First-principles data

NbSBr in Imm2
functional: HSE
computed band gap Eg: 0.8 eV

SrSe7O15 in Pc
functional: r2SCAN+rVV10
computed band gap Eg: 3.7 eV

CsNaTe2 in P63/mmc
functional: HSE
computed band gap Eg: 1.1 eV

ZrS₄ in Cmmm
functional: HSE
computed band gap Eg: 0.0 eV

PdBr₄ in Cmmm
functional: rev-vdW-DF2
computed band gap Eg: 0.0 eV

Ta₄UN₅ in P6₃/mmc
functional: r²SCAN
computed band gap Eg: 0.0 eV

Ti₃Te₄ in C2/m
functional: GGA-PBE
computed band gap Eg: 0.0 eV

zirconium trichloride in Pmmn
functional: HSE
computed band gap Eg: 1.2 eV

NiCoW₂Si₂ in C2/m
functional: r²SCAN
computed band gap Eg: 0.0 eV

LuInSe2 in R-3m
functional: HSE
computed band gap Eg: 0.9 eV

ThAuCsTe₃ in Cmcm
functional: r2SCAN+rVV10
computed band gap Eg: 1.3 eV

U2ReC2 in I4/mmm, no spin
functional: r²SCAN
computed band gap Eg: 0.0 eV

PtRaO₃ in P6₃mc
functional: r2SCANh
computed band gap Eg: 3.3 eV

SrLi₂GeS₄ in I4̄2m
functional: GGA-PBE
computed band gap Eg: 2.1 eV
expt.: band gap = 3.75 eV (tetragonal)

FeNa₂Br₄ in Cmmm
functional: r2SCAN+U
computed band gap Eg: 3.1 eV

MgBaKF₅ in P4/nmm
functional: HSE
computed band gap Eg: 8.3 eV

MgPtC₂N₂ in Amm2
functional: r²SCAN
computed band gap Eg: 0.0 eV

rubidium hexafluorotantalate in P6₃mc
functional: GGA-PBE
computed band gap Eg: 6.5 eV

ilmenite-type NiMnO3 in R-3
functional: HSE
computed band gap Eg: 3.3 eV
expt.: NiMnO3 (rhombohedral, R-3): band gap = 2.2 eV (nanostructure, UV-visible absorption)

BeLi₂Ge in F4̄3m
functional: r²SCAN
computed band gap Eg: 0.5 eV

AgRbSe in P4/nmm
functional: an optimally tuned hybrid with spin-orbit coupling
computed band gap Eg: 1.9 eV

thallium fluoride in Pbcm
functional: PBE0
computed band gap Eg: 4.8 eV

silver tetrachloroaluminate in I4̄, start: r²SCAN
functional: GW (G0W0@r2SCAN)
computed band gap Eg: 6.4 eV

CuYOSe in P4/nmm
functional: an optimally tuned hybrid with spin-orbit coupling
computed band gap Eg: 2.8 eV
expt.: optical gap = 2.58 eV (tetragonal, powder, direct, diffuse reflection)

K2SbF5 in Cmcm
functional: HSE
computed band gap Eg: 6.1 eV

BiSr₄Br₅ in Immm
functional: HSE
computed band gap Eg: 1.8 eV

MgH₂F₄ in P2₁/c, start: r²SCAN
functional: GW (G0W0@r2SCAN)
computed band gap Eg: 13.3 eV

TiKS₂ in R3̄m
functional: r²SCAN
computed band gap Eg: 0.0 eV

HgAuSBr in Pnma
functional: HSE
computed band gap Eg: 2.5 eV

Tc3Al in P4/mmm
functional: r²SCAN
computed band gap Eg: 0.0 eV

VO2F in Pmn21
functional: r2SCAN+U
computed band gap Eg: 2.6 eV

RhTe6Br3 in R-3c
functional: HSE
computed band gap Eg: 1.7 eV